Computed values

Q: What does DFT-LDA give for S substituting for P in In3NP2 (Imm2) (1 in 10) (remark: doubtful: it includes the strain energy of another functional's geometry)?
A: The ΔE_sub is -0.68 eV.

Q: What does hybrid DFT (HSE06) give for copper incorporated on the tin sublattice (Cu_Sn) in SnHg₃S₄ (No. 121) (on 1 of 4 sublattice sites)?
A: The computed energy of the lowest unoccupied state relative to the highest occupied state is 0.000 eV.

In experiments on Al7As4Sb3 (alloy, F-43m), the band gap is 1.64 eV (film, photocurrent spectrum).
Q: What does optB88-vdW give for neutral antisite arsenic on the antimony sublattice (As_Sb) (site 3 of 3) in Al₇As₄Sb₃ (No. 8) (supercell of 28 atoms)?
A: The computed widest band gap in the vicinity of the Fermi level is 0.857 eV and the computed energy of the lowest unoccupied state relative to the highest occupied state is 0.857 eV.

Task: estimate the r2SCAN+rVV10 result for lead incorporated on the iron sublattice (Pb_Fe) in L10 NiFe (No. 123) (on 1 of 16 sublattice sites) (remark: doubtful: it includes the strain energy of another functional's geometry).
Answer: ΔE_sub 1.93 eV

Task: estimate the hybrid DFT (HSE06) result for a (100)-oriented surface of MgAg₂TiS₄ (No. 82) (t_film = 8.5 Å).
Answer: computed smallest direct gap 2.208 eV

Q: What does SG4 give for Nb₂V₃Al (No. 194)?
A: The near-Fermi-level density of states (DOS, window half-width ≈ 0.4 eV) is 1.100 states/eV per atom.

Q: What does hybrid DFT (HSE06) give for a (101̄0)-oriented surface of Ca₂Cu₄SiGe (No. 164) (t_film = 3.5 Å)?
A: The computed energy gap is 0.00 eV.

Q: What does r2SCAN+D3(BJ) give for tin incorporated on the bismuth sublattice (Sn_Bi) (site 1 of 4) in BiBr (bismuth monobromide) (No. 2) (on 1 of 16 sublattice sites)?
A: The lattice parameter a is 4.251 Å, the cell length b is 7.041 Å, the cell parameter along the c axis is 19.55 Å, the average bond length at the dopant site (5 nearest neighbors) is 2.943 Å and the ΔV_atom/V_atom is -0.773 %.